DFT results

- Hg2GeSiP4 in I-4: r2SCAN meta-GGA shear modulus 43 GPa, Young's modulus 109 GPa
- Mg₄Ru₄Y₅ in I4/mmm: r2SCAN meta-GGA shear modulus 35 GPa, Young's modulus 90 GPa
- Al₂MnO₄ spinel: r2SCAN meta-GGA shear modulus 83 GPa, Young's modulus 218 GPa [lab value: shear modulus 88.7 GPa (single crystal, Brillouin scattering)]
- Sc3AsTe2 in R-3m: r2SCAN+rVV10 shear modulus 48 GPa, Young's modulus 119 GPa
- Ni₂Sc₃Zn₃ in Cmcm: r2SCAN meta-GGA shear modulus 20 GPa, Young's modulus 55 GPa
- Au4Cd10As in R-3m: r2SCAN meta-GGA shear modulus 8 GPa, Young's modulus 24 GPa
- rutile GeO₂: r2SCAN meta-GGA shear modulus 149 GPa, Young's modulus 373 GPa [lab value: shear modulus 150 GPa (tetragonal, isotropic average), Young's modulus 378 GPa (tetragonal)]
- In2AlAsSe3 in P1: r2SCAN+rVV10 shear modulus 22 GPa, Young's modulus 55 GPa
- Sc₂Te₃ in C2/m: r2SCAN+rVV10 shear modulus 29 GPa, Young's modulus 70 GPa
- NaPrTe₂ in Fd-3m: r2SCAN+rVV10 shear modulus 20 GPa, Young's modulus 50 GPa
- Au₄Pd₂Pr in I4/mmm: r2SCAN meta-GGA shear modulus 36 GPa, Young's modulus 100 GPa
- Sc5Se4S in R-3m: r2SCAN meta-GGA shear modulus 49 GPa, Young's modulus 125 GPa
- Mn5As4 in Cmc21: r2SCAN meta-GGA shear modulus 36 GPa, Young's modulus 93 GPa
- Ag₃Mg₂O₆Sb in R-3c: r2SCAN meta-GGA shear modulus 41 GPa, Young's modulus 112 GPa
- MoSe₄TiV in Cm: r2SCAN meta-GGA shear modulus 56 GPa, Young's modulus 136 GPa
- As₂CaCuY in P6₃mc: r2SCAN meta-GGA shear modulus 48 GPa, Young's modulus 119 GPa
- As₂K₈Te in R-3m: r2SCAN+rVV10 shear modulus 8 GPa, Young's modulus 20 GPa
- La₅O₁₂Pt₂ in C2/m: r2SCAN meta-GGA shear modulus 53 GPa, Young's modulus 140 GPa
- ThRu2Si2 in I4/mmm: r2SCAN meta-GGA shear modulus 97 GPa, Young's modulus 245 GPa
- Ti3C2 in R-3m: r2SCAN meta-GGA shear modulus 70 GPa, Young's modulus 183 GPa
- Ag₂MgSe₄Si in Pc: r2SCAN meta-GGA shear modulus 15 GPa, Young's modulus 40 GPa
- Zr3Co2In3 in P-62m: r2SCAN meta-GGA shear modulus 64 GPa, Young's modulus 162 GPa
- YInSe2 in R-3m: r2SCAN+rVV10 shear modulus 25 GPa, Young's modulus 63 GPa
- GaLa₄Te₃ in P2/c: r2SCAN meta-GGA shear modulus 29 GPa, Young's modulus 73 GPa
- Cu₃Te₄Ti in P-43m: r2SCAN+rVV10 shear modulus 15 GPa, Young's modulus 40 GPa
- Cu₄S₃Tl in P4/mmm: r2SCAN meta-GGA shear modulus 18 GPa, Young's modulus 49 GPa
- SiSnTi in C2/c: r2SCAN meta-GGA shear modulus 38 GPa, Young's modulus 97 GPa
- OSb₃Sr₆ in Cmc2₁: r2SCAN+rVV10 shear modulus 12 GPa, Young's modulus 32 GPa
- Y2CoRu3 in R-3m: r2SCAN meta-GGA shear modulus 36 GPa, Young's modulus 102 GPa
- alpha-O₇Si₂Y₂: r2SCAN meta-GGA shear modulus 56 GPa, Young's modulus 148 GPa [lab value: O7Si2Y2 (C2/m): shear modulus 65 GPa; O7Si2Y2 (beta (type C), C2/m): Young's modulus 188 GPa (ceramic, 300 K, nanoindentation)]
- Tb2IrZn in P21/m: r2SCAN meta-GGA shear modulus 24 GPa, Young's modulus 66 GPa
- OSb₃Zr₅ in P6₃/mcm: r2SCAN meta-GGA shear modulus 56 GPa, Young's modulus 147 GPa